DFT results

[DFT-HSE06] Sr4CdInSnSi (Cm): theoretical band gap = 0.00 eV
[DFT-PBEsol] Sc4ZnN3 (P63/mmc): density of states within about 0.4 eV of the Fermi level = 0.406 states/eV per atom, shear modulus (Hill average) = 65.94 GPa, Young's modulus (Hill average) = 170.3 GPa, elastic constant C11 = 290.5 GPa, elastic constant C12 = 90.10 GPa, elastic constant C13 = 56.51 GPa
[DFT-r2SCAN] ScGeO(100) slab (P4/nmm), 9.2-Å-thick slab: mean distance to the nearest neighbour = 2.201 Å, distance between the film's outermost nuclei = 7.470 Å, shortest distance between two atoms = 1.992 Å
[v2-sregTM] CuTeSe (P213): density of states within about 0.4 eV of the Fermi level = 0.637 states/eV per atom
[DFT-HSE06] CaW2B6 (Immm), Ca(W)^0 defect, supercell of 27 atoms: density of states within about 0.4 eV of the Fermi level = 0.185 states/eV per atom
[DFT-HSE06] LaBiPbSnO6 (R3) (remark: doubtful: it includes the strain energy of another functional's geometry): energy of formation = -1.84 eV per atom
[DFT-HSE06] Y2FeC2 (C2/m), (001) surface, 5.6 Å film (remark: doubtful: it includes the strain energy of another functional's geometry): surface energy = 1.65 J/m²
[DFT-r2SCAN] mitrofanovite Pt3Te4, Ir(Pt) defect (next to 3 Pt and 3 Te), sublattice concentration 1/12: lattice constant a = 4.006 Å, lattice constant c = 36.96 Å, mean distance from the doped site to its 6 nearest neighbours = 2.659 Å, change in volume per atom = -0.099 %
[DFT-r2SCAN] Y2RuCo (P4/mmm), Rh(Co) defect, sublattice concentration 1/8 (remark: doubtful: two programs disagree under PBEsol): largest spin moment on one atom = 1.452 μB
[DFT-PBEsol] Ca2YAu3(010) slab (Cmmm), 7.6-Å-thick slab: theoretical band gap = 0.00 eV
[DFT-HSE06] NbMoCo5Al (Amm2): theoretical band gap = 0.00 eV
[DFT-PBEsol] MgY2N (P63/mmc): density of states within about 0.4 eV of the Fermi level = 0.852 states/eV per atom
[DFT-HSE06] Zr3Se, film with its surfaces parallel to the (110) planes, thickness ~8 Å, Hf replacing the outermost Zr atoms: density of states within about 0.2 eV of the Fermi level = 0.764 states/eV per atom
[DFT (LDA)] Ag2SnTe3 (Fdd2), Bi(Te) defect (site 1 of 3), sublattice concentration 1/12 (remark: doubtful: it includes the strain energy of another functional's geometry): substitution energy = 0.47 eV
[BLYP] Hf2NiC(001) slab (Cmcm), 5.1-Å-thick slab: work function = 2.98 eV
[DFT-r2SCAN] B2 TiCo (Pm-3m), Rh(Ti) defect, sublattice concentration 1/16: lattice constant a = 2.983 Å, mean distance from the doped site to its 8 nearest neighbours = 2.624 Å, change in volume per atom = -0.520 %
[HSE06+D3(BJ)] Hf2SnS4Se2 (P3m1), v(S)^0 defect (site 3 of 4), supercell of 36 atoms: theoretical widest gap near the Fermi level = 1.038 eV, theoretical gap between filled and empty levels = 1.038 eV
[r2SCAN+rVV10] Hf2Ni2GaBi (I-42d), (010) surface, 8.5 Å film: surface energy = 2.08 J/m²
[rVV10] WMoS2Se2 (P2/m), sheet, 2 layers: electron affinity = 3.82 eV
[DFT (LDA)] Hf3N (P6322), v(N)^0 defect, 24-atom simulation cell, Hf-rich chemical potentials (remark: doubtful: it includes the strain energy of another functional's geometry): defect formation energy = 0.51 eV
[r2SCAN-L] Ta2VO6 (P42/mnm), Pt(Ta) defect, sublattice concentration 1/8 (remark: not the ground state; doubtful: the moment doesn't fit the electron count, so bands are partly filled on this k-mesh): net spin moment of the cell = 10.33 μB, largest spin moment on one atom = 2.215 μB
[DFT-r2SCAN] Ti4GaGe7 (C2), neutral Ti vacancy (next to 10 Ge), 48-atom cell, from the pure elements: defect formation energy = 2.88 eV
[DFT-r2SCAN] Ti3W3Al2C4 (P3m1), v(W)^0 defect (site 2 of 3), supercell of 48 atoms: density of states within about 0.4 eV of the Fermi level = 0.397 states/eV per atom
[OFR2] InGaCrAlO6 (R3): mean electron mass = 0.36 electron masses
[DFT-r2SCAN] chalcopyrite cadmium tin diarsenide (I-42d), Gd(Cd) defect, sublattice concentration 1/8 (remark: doubtful): net spin moment of the cell = 7.15 μB, largest spin moment on one atom = 7.079 μB
[DFT-PBEsol] CoPTe (Pmn21): density of states within about 0.2 eV of the Fermi level = 0.248 states/eV per atom, shear modulus (Hill average) = 88.99 GPa, Young's modulus (Hill average) = 219.6 GPa, Poisson's ratio (Hill average) = 0.234, longitudinal speed of sound in a polycrystal = 5.933 km/s, transverse speed of sound in a polycrystal = 3.496 km/s
[r2SCAN+SOC] MgTiTa(110) slab (P4/nmm), 6.9-Å-thick slab: density of states within about 0.2 eV of the Fermi level = 1.163 states/eV per atom
[DFT (LDA)] wurtzite-stannite MgCu2SiSe4, W(Si) defect, with 25% tungsten: theoretical gap between filled and empty levels = 0.200 eV
[r2SCAN+D3(BJ)-ATM] NaAuI4O12 (P1), Ti substituting for I (site 2 of 4), 1 in 8 (remark: doubtful): theoretical widest gap near the Fermi level = 0.886 eV [experiment: undoped NaAuI4O12 (P1): band gap 2.6 eV]
[AM05] BaCuAs(001) slab (P213), 9.9-Å-thick slab: electron affinity = 1.56 eV
[DFT-HSE06] V2PtSi2(100) slab (P4/mbm), 6.2-Å-thick slab: density of states within about 0.2 eV of the Fermi level = 0.344 states/eV per atom
[DFT-HSE06] CaZnPb, film with its surfaces parallel to the (10-10) planes, slab thickness of about 12 Å: theoretical band gap = 0.00 eV